Computed values

## LuSF in R-3m
PBEsol results
unit-cell parameter a: 3.890 Å
c: 24.70 Å
measured: a = 3.975, c = 24.629 Å (diffraction)